Computed values

In$_2$GeSiO$_7$ (space group #8) was studied in HSE06, where its calculated lowest direct bandgap equals 4.007 eV. SnSi$_3$O$_8$ (space group #156) was studied in PBE0@PBE, where its calculated lowest direct bandgap equals 5.748 eV. Within PBE0@PBE, K$_2$TaNbO$_6$ (space group #160) (biaxially strained by +0.75% in the (0001) plane) is found to have a calculated lowest direct bandgap of 4.828 eV. Within HSE06@PBE, B$_2$AlP$_3$ (space group #44) is found to have a calculated lowest direct bandgap of 1.501 eV. LaSbIn$_2$O$_6$ (space group #164) was studied in PBE0@PBE, where its calculated lowest direct bandgap equals 4.234 eV. 4H-SnS$_2$ (space group #186) was studied in LDA, where its calculated lowest direct bandgap equals 1.238 eV. When SnS2 (P-3m1) is measured, the smallest direct gap is 2.88 eV (optical measurement). Within GW (G0W0@PBE), InGa3O6 (space group R3) is found to have a calculated lowest direct bandgap of 3.866 eV. When In0.5Ga1.5O3 (alloy, monoclinic beta-Ga2O3 type (dominant), C2/m) is measured, the band gap is 4.55 eV (film). YBi$_2$O$_4$Cl (space group #123) was studied in HSE06@PBE, where its calculated lowest direct bandgap equals 2.817 eV. Ga$_3$PO$_7$ (space group #160) (under biaxial strain of +3% in the (0001) plane, other dimensions fixed) was studied in HSE06@PBE, where its calculated lowest direct bandgap equals 4.214 eV. YSc$_3$InN$_5$ (space group #8) was studied in PBE, where its calculated lowest direct bandgap equals 1.296 eV. ScGa$_2$AlO$_6$ (space group #8) (biaxially strained by +3% in the (001) plane) was studied in LDA, where its calculated lowest direct bandgap equals 3.018 eV. Within GW (G0W0@PBE), Si$_3$Ge$_2$Sn (space group #156) (under biaxial strain of +1% in the (0001) plane, other dimensions fixed) is found to have a calculated lowest direct bandgap of 0.518 eV.